Q: What does PBE0@PBE give for InPS₄ in I4̄ (+3% [001] uniaxial strain)?
A: The calculated band gap is 4.10 eV.
Experimentally, unstrained InPS4 (I-4) has a band gap of 3.44 eV.

Task: estimate the DFT (LDA) result for Co in Fm3̄m (starting from orthorhombic Fmmm).
Answer: volume 10.1 Å³/atom
Measurements on it find a volume of 11.17 Å³/atom (diffraction).